Computed values

| Compound | Symmetry | Method | Atomic volume [Å^3/atom] | measured |
|---|---|---|---|---|
| Mn₂AlSi | P4/mmm | r2SCAN | 11.6 | - |
| Y₆In₂N | Fm3̄m | PET-OMat-S (machine-learned potential) | 25.6 | - |
| InGaAlTe₃ | Cm | r2SCAN+D3(BJ) | 32.5 | - |
| distrontium cuprate | Immm | MACE-MPA-0 (machine-learned potential) | 14.9 | volume 14.54 Å³/atom (diffraction) |
| vacancy-ordered double perovskite rubidium hexabromotitanate(IV) | - | PET-OMat-S+D3(BJ) (machine-learned potential) | 31.8 | - |
| aluminium niobate | C2/c | MACE-MPA-0 (machine-learned potential) | 9.9 | - |
| SrLa₂ | I4/mmm | MACE-MPA-0 (machine-learned potential) | 41.9 | - |
| Sb₇As | Fmm2 | rev-vdW-DF2 | 30.0 | - |
| La₂Ru₂Ga₂C | C2/m | MACE-MPA-0 (machine-learned potential) | 19.9 | - |
| Hf₂In₅ | P4/mbm | PBEsol | 22.6 | - |
| KTlCl4 | I41/a | PBEsol | 30.1 | volume 30.33 Å³/atom (diffraction) |
| ilmenite-type zinc metatitanate | R3̄ | r2SCAN+D3(BJ)-ATM | 10.2 | - |